First-principles data

- FeSe in P4/nmm, 2D sheet, 1L: DFT (PBE) (remark: doubtful) electron work function 4.32 eV [measured: FeSe (P4/nmm): work function = 5.05 eV (on the (001) face, by laser photoemission, on a cleaved crystal)]
- BaSr in Cmmm, (010) surface, 10.1 Å film: DFT (PBE) electron work function 2.54 eV
- LiZn3 in P63/mmc, (0001)-oriented surface, 6.4 Å thick film: PBEsol+D3(BJ) electron work function 4.25 eV
- C4Si in R-3m, (10-11)-oriented surface, 4.8 Å thick film: HSE06 hybrid DFT electron work function 5.44 eV
- TiW2 in Fmmm, (100)-oriented surface, 4.7 Å thick film: DFT (PBE) (remark: doubtful) electron work function 3.60 eV
- TiAl in P-3m1, (10-10)-oriented surface, 10.2 Å thick film: DFT (PBE) electron work function 4.03 eV
- CeIr2P2 in P4/nmm, (100)-oriented surface, 8.2 Å thick film: rSCAN electron work function 4.13 eV
- PbSn in R-3m, (11-20)-oriented surface, 8.5 Å thick film: DFT (PBE) electron work function 3.49 eV
- WGeSi in I4mm, (110)-oriented surface, 4.6 Å thick film: PW91 electron work function 4.54 eV
- Mn in Fm-3m, (001) surface, 14.0 Å film: r2SCAN meta-GGA (remark: doubtful) electron work function 4.69 eV [measured: Mn (I-43m): work function = 4.1 eV (photoelectric)]
- CsCl-type TiRu, (110)-oriented surface, 10.8 Å thick film: r2SCAN meta-GGA electron work function 4.58 eV
- ordered Sc0.5In0.5N in C2/m, (010)-oriented surface, 4.9 Å thick film: DFT (PBEsol) electron work function 4.14 eV